With revTPSS, we obtain for orthorhombic perovskite NaOsO3 a lattice constant a of 5.399 Å, a lattice constant b of 7.595 Å and a lattice constant c of 5.348 Å. Experimentally, NaOsO3 (Pnma) has a = 5.338, b = 5.383, c = 7.582 Å (orthorhombic perovskite, single crystal, Pbnm setting, single-crystal XRD, on the paper's own axes). With vdW-DF-cx, we obtain for GaSb-I a lattice constant a of 6.131 Å. Measurements on it find a = 6.12 Å (zincblende, 293 K). Calculations on orthorhombic ZrPd [Cmcm] with DFT (r2SCAN) yield a lattice constant a of 3.375 Å, a lattice constant b of 10.418 Å and a lattice constant c of 4.339 Å. With rev-vdW-DF2, we obtain for marcasite-type RuP2 [Pnnm] a lattice constant a of 5.134 Å, a lattice constant b of 5.911 Å and a lattice constant c of 2.892 Å. In experiments on it, a = 5.117, b = 5.891, c = 2.871 Å (diffraction, on the paper's own axes).